formula & symmetry & case & method & remark & result & measured \\
\hline
Co₃Pt₃Ni₂ (010) surface & Immm & film thickness 9.3 Å & LDA & doubtful: it includes the strain energy of another functional's geometry & surface energy γ 3.04 J/m2 & - \\
Ir₇Pt & Fm3̄m & neutral O interstitial defect, 32-atom host supercell, Pt-rich regime & MACE-MPA-0 (machine-learned potential) & - & ΔE_f 2.61 eV & - \\
In₅AlN₅As & P3m1 & neutral As on the In site (site 3 of 5), 36-atom simulation cell & r2SCAN & - & calculated energy separation between the highest filled and lowest empty states 0.000 eV & - \\
Nb₃Se₄ & P6₃/m & Te substituting for Se (6-fold site), 1 of 24 replaced & LDA & - & density of states within about 0.4 eV of the Fermi energy 0.479 states/eV per atom & - \\
Ca2MnNi4Ge3 & C222 & Y substituting for Ca, 1 in 6 & PBEsol & not the ground state & substitutional energy -0.92 eV & - \\
BaZrO₃ & I4/mcm & Pt substituting for Zr, 1 of 8 replaced & MGGAC & - & calculated maximum gap around the Fermi energy 2.954 eV; calculated energy separation between the highest filled and lowest empty states 2.954 eV & undoped BaZrO3 (perovskite, Pm-3m): band gap = 5.0 eV (powder, optical spectroscopy) \\
HgMg₂S₂Se & Cm & - & AK13 & - & calculated electronic band gap 1.88 eV & - \\
Ba₂Ag₃In₄Ga & C222 & - & HSE06 & - & density of states within about 0.4 eV of the Fermi energy 0.476 states/eV per atom & - \\
VIr₂Al₈ (001) surface & Immm & film thickness 16.6 Å & TM & - & density of states within about 0.2 eV of the Fermi energy 0.374 states/eV per atom & - \\
AgF₃ & Im3̄ & O substituting for F, 1 of 24 replaced & HSE06 & - & density of states within about 0.4 eV of the Fermi energy 0.196 states/eV per atom & - \\
Ta4Nb & I4/m & (001) surface, 6.6 Å film & PBEsol & - & density of states within about 0.2 eV of the Fermi energy 1.476 states/eV per atom & - \\
SrS₃ (100) surface & P4̄2₁m & film thickness 10.0 Å & LDA & doubtful: it includes the strain energy of another functional's geometry & surface energy γ 0.52 J/m2 & - \\
Zn₂SiO₄-V & - & Pb substituting for Zn (site 3 of 3), 1 of 8 replaced & PBEsol & - & substitutional energy 2.42 eV & - \\
ZrGe2N4 & Cc & V substituting for Zr, 1 in 4 & PBEsol & doubtful & calculated maximum gap around the Fermi energy 1.261 eV & - \\
chalcopyrite AgInTe₂ & - & Bi substituting for In, 1 of 10 replaced & mBEEF & doubtful: it includes the strain energy of another functional's geometry & substitutional energy 1.16 eV & - \\
ZnTiF6 & Fm-3m & neutral Zn-on-Ti antisite, 32-atom cell & HSE06 & doubtful: a hybrid seldom loses a moment, so this one has probably kept a false state from its start & calculated maximum gap around the Fermi energy 5.265 eV; calculated energy separation between the highest filled and lowest empty states 0.000 eV; net μ_spin per cell 0.000 μB; largest atomic spin magnetic moment 0.000 μB & - \\
MgTaRu₂ & Fm3̄m & neutral Mg on the Ru site, 32-atom simulation cell & TASK & - & density of states within about 0.4 eV of the Fermi energy 0.523 states/eV per atom & - \\
H₃OBr & - & neutral Br vacancy in a sheet, 35-atom simulation cell & HSE06 & doubtful & conduction band minimum below the vacuum level 2.87 eV & - \\
Cs2La2SnPbF12 & P3 & - & PET-MAD-S 1.6 (machine-learned potential) & - & volume 17.5 A^3/atom & - \\
Ba₅Mg₄In₄ & P1̄ & neutral Ba vacancy (4-fold site), 26-atom simulation cell & vdW-DF-cx & - & density of states within about 0.4 eV of the Fermi energy 0.780 states/eV per atom & - \\
CoPdNi₂ & I4̄m2 & - & PET-OMat-S (machine-learned potential) & - & elastic stiffness c44 106.8 GPa; Poisson's ratio (Voigt–Reuss–Hill average) 0.298; isotropic aggregate V_P 5.346 km/s; shear sound speed (polycrystalline) 2.869 km/s; θ_D from elastic constants 416.6 K & - \\
orthorhombic MgSiN₂ & Pna2₁ & Re substituting for Mg, x_Re = 12.5% & r²SCAN+D3(BJ)-ATM & doubtful: differences from other cells or methods may come from unequal k-meshes, smearings or other settings & largest atomic spin magnetic moment 0.454 μB & - \\
La₃RuSn (010) surface & P2₁/m & film thickness 7.2 Å & HISS & - & calculated electronic band gap 0.00 eV & - \\
Rb₂NaMnO₄ (010) surface & P2₁/m & film thickness 5.9 Å & HSE06 & - & largest atomic spin magnetic moment 1.636 μB & - \\
TaPd₂ & - & (001)-oriented film, ~12 Å thick, outermost Pd replaced by Pt & PBEsol & - & density of states within about 0.2 eV of the Fermi energy 0.722 states/eV per atom & - \\
HgPo & P3₁21 & Ga substituting for Hg, 1 of 12 replaced & r2SCAN & - & lattice parameter a 4.666 Å; length of lattice vector c 10.66 Å; mean dopant–neighbour distance over the 4 closest atoms 2.795 Å; change in average atomic volume -2.017 % & - \\
YAgSnTe₃ & P2₁/m & - & HISS+SOC & - & electron band mass 0.26 mₑ & - \\
CaHfN₂ (112̄0) surface & R3̄m & film thickness 11.4 Å & HSE06 & doubtful: it includes the strain energy of another functional's geometry & surface energy γ 2.24 J/m2 & - \\
CoNiAl & I4₁md & - & PBEsol & - & density of states within about 0.4 eV of the Fermi energy 1.099 states/eV per atom; spin polarization around the Fermi energy -39.34 %; largest atomic spin magnetic moment 0.898 μB & - \\
Nb & - & Sb at a substitutional site, 1 of 54 replaced & PBEsol & - & density of states within about 0.4 eV of the Fermi energy 1.280 states/eV per atom & - \\
TaIrZn2 & F-43m & (110) surface, 6.5 Å film & WC & - & calculated electronic band gap 0.00 eV & - \\
ordered Sr₀.₅Ca₀.₅NbO₃ (100) surface & I4̄2m & film thickness 11.2 Å & PBEsol & - & surface energy γ 1.31 J/m2 & - \\